Computed values

Ba2Nb15O32 (R-3), (01-15) surface
functional: r2SCAN meta-GGA
surface energy σ: 1.3 J/m^2

SnSr2S4 (Ama2, orthorhombic)
functional: r2SCAN+rVV10
E_f: -1.6 eV/atom

scheelite WCaO4, (001) surface plane
functional: r2SCAN meta-GGA
VBM depth below vacuum: 7.9 eV

SiSe2 (Ibam, orthorhombic), As at the Se position (AsSe)
functional: the study of a defect (r2SCAN+rVV10, against HSE06's band edges)
mid-gap defect formation energy in the most favourable chemical-potential limit: 1.12 eV

SnGe3O8 (Immm, orthorhombic), Rh at the Sn position (RhSn)
functional: the study of a defect (r2SCAN, against HSE06's band edges)
mid-gap defect formation energy in the most favourable chemical-potential limit: -0.14 eV

rock-salt TaC, no spin
functional: r2SCAN meta-GGA
density: 14.43 g/cm3
cohesive energy Ec: 8.47 eV/atom
total DOS at the Fermi energy: 0.299 per eV per atom
observed: TaC (B1, Fm-3m): cohesive energy 1635 kJ/mol; TaC (NaCl type, Fm-3m): density 14.5 g/cm³ (X-ray density)

3C-SiC (F-43m, cubic), Al at the Si position (AlSi)
functional: the study of a defect (r2SCAN, against HSE06's band edges)
mid-gap defect formation energy in the most favourable chemical-potential limit: 1.12 eV

BaGeS3 (P21/c, monoclinic)
functional: HSE06 hybrid DFT
computed smallest direct band-gap energy Eg,dir: 3.62 eV

LiMo2O4 (Imma)
functional: r2SCAN+U+rVV10
bulk modulus B: 92 GPa

CuHgSe2 (I-42d)
functional: r2SCAN+rVV10
γ_(001) for the most stable termination: 0.417 J/m^2

TaZn2N3 (Cmc21, orthorhombic)
functional: r2SCAN for the defects, against the other code's G0W0 band edges
p-type pinning energy E_pin(p) − E_VBM(G₀W₀): 1.49 eV
E_CBM(G0W0) − EF at the n-type doping limit: 0.22 eV

PtCo16Si15 (Fm-3m, cubic)
functional: r2SCAN meta-GGA
shear modulus: 49 GPa
Young modulus: 138 GPa

Cu2TbLiP2 (P-3m1, trigonal)
functional: r2SCAN meta-GGA
average volume per atom: 15 Å³ per atom

CsHg(NO3)Cl2 (P63/mmc)
functional: r2SCAN+rVV10
electron band mass: 1.11 m0

Er2CoGa3 (P63/mmc)
functional: r2SCAN meta-GGA
E_f: -0.6 eV/atom

Ag3Fe13 (P4/mmm, tetragonal), (110) surface plane, slab: large
functional: r2SCAN meta-GGA
adsorption energy E_ads of O at the r2SCAN level: -1.569 eV

ZnFe3C (R-3m, rhombohedral), (10-11) surface plane
functional: r2SCAN meta-GGA
remark: on the FeZn side of (10−11), next to Fe and Zn
r2SCAN final-state (FS) energy of NH3 split into neighbouring adsorbates: -1.26 eV

Zr4BN3 (Cmcm, orthorhombic), (101) surface plane
functional: r2SCAN+rVV10
vacuum work function: 2.7 eV

Ti2ZrPb3O9 (Pmm2, orthorhombic)
functional: HSE06 hybrid DFT
computed smallest direct band-gap energy Eg,dir: 3.63 eV

Ag3Pt2 (R-3m, rhombohedral), (0001) surface plane, sites: 1
functional: RPA, on RPBE's structures
RPA adsorption energy of O: 2.24 eV
E_ads^RPA(CO): 0.01 eV
RPA adsorption energy of O relative to that of CO: 2.23 eV

trigonal BiF3, (10-11) surface plane
functional: r2SCAN meta-GGA
surface energy σ: 0.5 J/m^2

CdSr4O5 (R-3m, rhombohedral)
functional: r2SCAN meta-GGA
magnetic moment per atom: 0.0 μB/atom

ScLaGe (I4/mmm, tetragonal)
functional: DFT (PBEsol)
E_f: -0.7 eV/atom

beta-CuSCN (P63mc, hexagonal)
functional: HSE06 hybrid DFT
computed smallest direct band-gap energy Eg,dir: 3.64 eV
observed: CuSCN (rhombohedral beta-CuSCN, R3m): smallest direct gap 3.84 eV (film, UV-vis absorption)

half-Heusler BiCoHf, (110) surface plane, no spin
functional: r2SCAN meta-GGA
surface energy σ: 1.6 J/m^2

Na2CdSe2 (Ibam)
functional: r2SCAN+rVV10
average volume per atom: 26 Å³ per atom

Fe4MnB2P (I4/mcm, tetragonal)
functional: r2SCAN meta-GGA
E_f: -0.3 eV/atom

ZnPSeS2 (C2/m, monoclinic)
functional: G0W0 from r2SCAN (with r2SCAN's spin-orbit coupling added)
computed Eg^dir (G0W0+SOC): 3.42 eV
smallest vertical gap minus band gap by single-shot GW including spin-orbit effects: 0.35 eV

Au2Sc (I4/mmm, tetragonal), (110) surface plane
functional: r2SCAN+rVV10
vacuum work function: 4.3 eV

chalcopyrite MgSiAs2 (I-42d, tetragonal), (110) surface plane
functional: the study of adsorption in HSE06 (starting from r2SCAN+rVV10's structures)
H2O adsorption energy (HSE06): -1.23 eV

TiAs2O7 (C2/c, monoclinic)
functional: r2SCAN meta-GGA
shear modulus: 56 GPa
Young modulus: 139 GPa

In2NiCa (Cmcm, orthorhombic), (130) surface plane, no spin
functional: r2SCAN meta-GGA
surface energy σ: 0.9 J/m^2